With PBEsol, we obtain for Ti2In (Cmcm) (-2.25% biaxial strain in the (001) plane) a mean atomic volume of 17.3 Å3/atom.
With r2SCAN, we obtain for InAl3P3As (Amm2) (at 0.5 GPa) a mean atomic volume of 22.1 Å3/atom.
With r2SCAN, we obtain for K2GeAs2 (Ibam) a mean atomic volume of 30.9 Å3/atom. In the lab, it shows a volume of 30.58 Å³/atom (diffraction).
Calculations on Ti3Mo2 (R-3m) (-1% biaxial strain in the (0001) plane) with EAM (force field) yield a mean atomic volume of 16.6 Å3/atom.
Calculations on Ba2Y2LiAg3 (I4mm) (-0.5% uniaxial strain along [001]) with MACE-MPA-0 (machine-learned potential) yield a mean atomic volume of 29.5 Å3/atom.
With HSE06, we obtain for K3AgO2 (Ibam) a mean atomic volume of 20.8 Å3/atom. In experiments on K3AgO2 (P212121), the volume is 21.24 Å³/atom (diffraction).
Calculations on Sc2HfCo3 (P4/mmm) with HSEsol yield a mean atomic volume of 15.7 Å3/atom.
With PET-OMat-S (machine-learned potential), we obtain for RbPtO6I (P312) (-1.6% biaxial strain in the (11-20) plane) a mean atomic volume of 16.8 Å3/atom.
With SevenNet-0 (machine-learned potential), we obtain for Fe5Al4Si (P4/mmm) a mean atomic volume of 11.6 Å3/atom.
Calculations on CsRbNa2S2 (P4mm) with PET-MAD-S 1.6 (machine-learned potential) yield a mean atomic volume of 28.9 Å3/atom.
Calculations on Cu3BiTe4 (I4/mmm) with PET-OMat-S (machine-learned potential) yield a mean atomic volume of 24.6 Å3/atom.
With r2SCAN, we obtain for PbNb2O6 (C2/m) a mean atomic volume of 14.9 Å3/atom. In experiments on PbNb2O6 (R3m), the volume is 13.62 Å³/atom (diffraction).